{"compound": "HfPt2S8Sn", "space_group": "P2/m, No. 10", "method": "r²SCAN+D3(BJ)", "conduction-band effective mass [m_0]": 0.52}
{"compound": "F2Li2Pb2STe", "space_group": "P4mm, No. 99", "method": "r²SCAN+rVV10", "calculated VBM–CBM gap [eV]": 1.2}
{"compound": "La2Pd2Au3", "space_group": "C2/m", "method": "r²SCAN", "V/N [Å³/atom]": 22}
{"compound": "O3Sb2", "space_group": "P21/m, No. 11", "system": "at 6 GPa", "method": "rev-vdW-DF2", "V/N [Å³/atom]": 15, "measured": "O3Sb2 (Fd-3m) at ambient pressure: volume 17.10 Å³/atom (diffraction)"}
{"compound": "MoNV2", "space_group": "P4/nmm, No. 129", "method": "OFR2", "formation energy per atom [eV atom⁻¹]": -0.5}
{"compound": "Cu2HfScSi2", "space_group": "P21/m, No. 11", "system": "under biaxial strain of +2.4% in the (100) plane, other dimensions fixed", "method": "r²SCAN", "remark": "doubtful", "ΔE vs. the undeformed cell [meV per atom]": 17.98}
{"compound": "LiCu3ZrTe4", "space_group": "P-43m", "method": "LAK", "formation energy per atom [eV atom⁻¹]": -0.6}
{"compound": "BaYPdNiO5", "space_group": "P4mm", "system": "at 7.5 GPa", "method": "r²SCAN", "relative change in volume ΔV/V0 [%]": -5.079}
{"compound": "RuTa", "space_group": "P4/mmm, No. 123", "system": "+1% biaxial strain parallel to (100)", "method": "DFT-LDA", "density of electronic states g(E) within roughly 0.2 eV on either side of the Fermi level [states/eV per atom]": 1.004, "average Fermi velocity [10⁵ m/s]": 5.038, "ΔE vs. the undeformed cell [meV per atom]": 3.584, "average of the two in-plane principal stresses (tension taken as positive) [GPa]": 3.901}
{"compound": "Ag2Al4Cu", "space_group": "R3m, No. 160", "system": "-1% biaxial strain parallel to (0001)", "method": "MACE-MPA-0 (machine-learned potential)", "V/N [Å³/atom]": 16}
{"compound": "Fe4GaN2Zn", "space_group": "P-6m2, No. 187", "method": "HSE", "remark": "doubtful: the cell isn't fully relaxed", "formation energy per atom [eV atom⁻¹]": 0.1}
{"compound": "LiLuO2", "space_group": "P63/mmc, No. 194", "method": "GGA-PBEsol", "formation energy per atom [eV atom⁻¹]": -2.9}
{"compound": "GeIrTi", "space_group": "Pnma, No. 62", "method": "r²SCAN", "bulk modulus B [GPa]": 205}
{"compound": "NbTa2W5", "space_group": "Fmmm, No. 69", "method": "r²SCAN", "V/N [Å³/atom]": 17}
{"compound": "Al3Cd2Rh", "space_group": "R-3m, No. 166", "system": "at 10 GPa", "method": "HSEsol", "calculated VBM–CBM gap [eV]": 0.0}
{"compound": "Fe3OsTa4", "space_group": "P4/mmm, No. 123", "method": "HSE", "remark": "doubtful", "formation energy per atom [eV atom⁻¹]": -0.1}